| Formula | Symmetry | System | Method | Remark | Result | observed |
|---|---|---|---|---|---|---|
| tetragonal Mg3Lu4Al | No. 123 | +2.4% isotropic strain within the (001) plane | r²SCAN+D3(BJ)+SOC | - | calculated band gap 0.0 eV | - |
| rhombohedral CaCo3SiGe3O12 | No. 148 | - | PBE0 | - | net magnetic moment μ 0.5 Bohr magnetons per atom | - |
| cubic MnBiO3 | No. 221 | - | r²SCAN+SOC | - | net magnetic moment μ 0.8 Bohr magnetons per atom | MnBiO3 (monoclinic perovskite, C2/c): saturation moment per atom = 0.72 μB |
| rhombohedral Ga3Al2P4Sb | No. 160 | - | LAK | - | formation energy from the elements -0.5 eV atom⁻¹ | - |
| hexagonal Ti4InN2S | No. 187 | -2.4% isotropic strain within the (11-20) plane | GGA-PBEsol | - | mean atomic volume 13 A^3/atom | - |
| orthorhombic Ag2CdSnSSe3 | No. 39 | - | PET-OMAD-S (machine-learned potential) | - | mean atomic volume 26 A^3/atom | - |
| tetragonal MnGe4S5 | No. 79 | AFM stacking of FM (001) layers | GGA-PBEsol | doubtful | total energy relative to the ferromagnetically initialized calculation 12.01 meV per Mn atom | - |
| trigonal VPt3Se6Te2 | No. 156 | -1% uniaxial deformation along [11-20] | HSE06+D3(BJ) | - | net magnetic moment μ 0.1 Bohr magnetons per atom | - |
| Zr3PdSi3 | C2/m | - | N12 | - | DOS within ~0.4 eV of E_F 0.465 states/eV per atom | - |
| trigonal TiMo2S8 | No. 164 | - | GFN1-xTB (tight binding) | - | bulk modulus 33 GPa | - |
| rhombohedral Bi3SbSeTe5 | No. 160 | - | TPSSh | - | calculated minimum direct band gap 0.798 eV | - |
| monoclinic Ca2RuCu3O6 | No. 12 | - | GGA-PBEsol | - | DOS within ~0.4 eV of E_F 0.435 states/eV per atom; spin polarization around the Fermi energy 4.61 %; maximum atom-resolved spin moment 1.284 Bohr magnetons | - |
| tetragonal NiAuCu2In8 | No. 139 | - | GGA-PBEsol | - | bulk modulus 78 GPa | - |
| monoclinic Sc2InAgSe4 | No. 10 | - | DFT-LDA | - | calculated band gap 0.0 eV | - |
| tetragonal BaZnCd6 | No. 123 | - | PET-MAD-S 1.6 (machine-learned potential) | without LO-TO splitting | highest phonon wavenumber at q = 0 (without LO–TO splitting) 149 cm⁻¹ | - |
| rhombohedral PbZn3S3Te | No. 160 | - | HSE | - | calculated minimum direct band gap 1.962 eV | - |
| orthorhombic Hf2B3 | No. 63 | - | GGA-PBEsol | - | formation energy from the elements -1.0 eV atom⁻¹ | - |
| InVO4-V | - | - | r²SCAN | - | harmonic mean of the directional hole effective masses 1.230 mₑ | - |
| AlAu7 | P2/m | - | GGA-PBEsol | - | mean atomic volume 17 A^3/atom | - |
| monoclinic Ge3Sn2SeTe4 | No. 8 | - | PET-OMat-S (machine-learned potential) | - | Voigt–Reuss–Hill shear modulus 16.37 GPa; VRH Young's modulus 41.36 GPa; Poisson's ratio ν_H in the Hill approximation 0.263; polycrystalline P-wave velocity 2.947 km s⁻¹; shear sound speed (polycrystalline) 1.670 km s⁻¹; Debye characteristic temperature from elastic data 178.8 K | - |
| hexagonal KCdCO3F | No. 187 | - | GGA-PBEsol | - | calculated band gap 1.9 eV | optical gap = 5.11 eV (powder, diffuse reflectance) |
| orthorhombic Y2TaN3O | No. 71 | - | vdW-DF3-opt1 | - | mean atomic volume 13 A^3/atom | - |
| monoclinic LaAlCl6 | No. 5 | - | r²SCAN+D3(BJ) | - | formation energy from the elements -2.2 eV atom⁻¹ | - |
| rhombohedral KHgN3O6 | No. 146 | - | BEEF-vdW | doubtful | harmonic mean of the directional hole effective masses 1.587 mₑ | - |
| orthorhombic TiVB2 | No. 26 | under 15 GPa | GGA-PBEsol | - | DOS within ~0.2 eV of E_F 0.406 states/eV per atom | - |
| Ga2Al3BAs6 | Cm | +2.4% biaxial strain in the (010) plane | GFN1-xTB (tight binding) | - | strain energy E_s 9.855 meV/atom; mean in-plane stress (negative in compression) 3.117 GPa | - |
| rhombohedral Ta7Cr6 | No. 166 | - | MACE-MPA-0 (machine-learned potential) | - | mean atomic volume 15 A^3/atom | - |
| trigonal Zr4SSe6Te | No. 156 | - | rVV10 | without LO-TO splitting | highest phonon wavenumber at q = 0 (without LO–TO splitting) 289 cm⁻¹ | - |
| tetragonal In3P2Sb | No. 139 | under 1 GPa | r²SCAN | - | (V − V_0)/V_0 -1.391 % | - |
| orthorhombic Ta5Mo | No. 65 | - | DFT-LDA | - | DOS within ~0.2 eV of E_F 1.149 states/eV per atom | - |
| tetragonal LaCuSb2O7Cl | No. 123 | under 3 GPa | r²SCAN | - | lattice parameter a 3.841 Å; unit cell dimension c 11.74 Å; theoretical density 5.691 g cm⁻³; mean NN distance 2.046 Å; shortest La–neighbor distance in the first coordination shell 2.595 Å; longest La bond length in the first coordination shell 2.716 Å | - |
| hexagonal ScPdSn | No. 189 | -1% uniaxial deformation along [0001] | AM05 | - | DOS within ~0.2 eV of E_F 0.383 states/eV per atom | - |